First-principles data

HSE06 run on mercury hafnium nitride (HgHfN₂) in P3m1 finished: cell volume per atom = 14.0 Å³ per atom
WC run on BeFe2Si in P4/mmm finished: density of states within about 0.2 eV of the Fermi energy = 0.917 states/eV per atom, ⟨vF⟩ = 3.214 10⁵ m/s, near-EF spin polarization = -44.80 %, maximum atom-resolved spin moment = 0.551 μ_B
HSE06 run on yttrium gallium oxide (Y₃GaO₆) in Cmc2₁, under an applied pressure of 2.5 GPa finished: optical absorption threshold at 10 per micron = 6.357 eV, reflectance (589 nm) = 9.855 %, n at 589 nm = 1.915, 589 nm extinction coefficient = 0.000, n at 193 nm = 2.395, 193 nm extinction coefficient = 0.168
HSE06 run on Ga₂PN in Pmc2₁ finished: calculated direct band gap = 1.047 eV, isotropic shear modulus μ (Hill approximation) = 74.68 GPa, polycrystalline Young's modulus (Hill) = 187.2 GPa, VRH Poisson's ratio = 0.253, HV (empirical estimate) = 11.28 GPa, isotropic aggregate VP = 6.749 km/s
r2SCAN run on gadolinium platinum germanide (GdPt₃Ge) in P4mm finished: magnetization M = 1.43 Bohr magnetons per atom
HSE06+BSE run on CsCaSbCl6 in P312, +1% biaxial strain in the (0001) plane finished: binding energy of the first direct exciton = 1.216 eV, lowest bright exciton energy = 3.239 eV, optical absorption threshold at 10 per micron = 3.094 eV, reflectance (589 nm) = 10.74 %, n at 589 nm = 1.975
PBEsol run on MgB₂GeO₆ in R3̄ finished: frequency of the lowest Γ-point optical mode (negative values denote imaginary frequencies) = 260.2 1/cm, orientationally averaged electronic relative permittivity εr,∞ = 3.373, n∞ (orientational average) = 1.837, extraordinary minus ordinary refractive index = -0.147
PBEsol run on Ca-Au-In compound CaAuIn in Pnma, under an applied pressure of 3 GPa finished: cell volume per atom = 22.4 Å³ per atom; vs observed: CaAuIn (Pnma) at ambient pressure: volume = 23.72 Å³/atom (diffraction)
rev-vdW-DF2 run on hafnium platinum selenide (HfPtSe₄) in C2/m finished: E_f = -0.77 eV/atom
HSE06 run on Mn-Sn compound Mn₃Sn₂ in Pnma, biaxially strained by -0.75% in the (001) plane (remark: doubtful) finished: E(ε) − E(0) = 0.921 meV/atom, avg. in-plane stress (+ = tension) = -0.882 GPa
r2SCAN run on K₂SnSeTe in P2₁/m, uniaxial [010] strain of +1.5% finished: calculated band gap Eg = 1.05 eV
HSE06 run on Na₂BrI in P4/mmm, P2/m ordered phase, 67% dissimilar pairs finished: calculated band gap Eg = 4.89 eV
r2SCAN+SOC run on lanthanum ruthenium boride (LaRu₁₂B₆) in R3̄m finished: E_f = -0.27 eV/atom
PET-OMAD-S (machine-learned potential) run on HfZrTi₂Nb₄Ge₄ in Amm2, under an applied pressure of 4 GPa finished: cell volume per atom = 16.9 Å³ per atom
r2SCAN run on rubidium potassium silver antimonide (Rb₂KAg₃Sb₂) in R3̄m finished: unit-cell parameter a = 6.357 Å, cell parameter along the c axis = 22.91 Å, density ρ = 4.828 g/cm³, average nearest-neighbor distance = 3.122 Å, minimum first-shell distance around Rb = 3.649 Å, first-shell Rb bond distance (max.) = 4.102 Å
HSE06 run on beryllium copper scandium telluride (Be₂CuScTe₄) in I4̄2m finished: calculated band gap Eg = 2.02 eV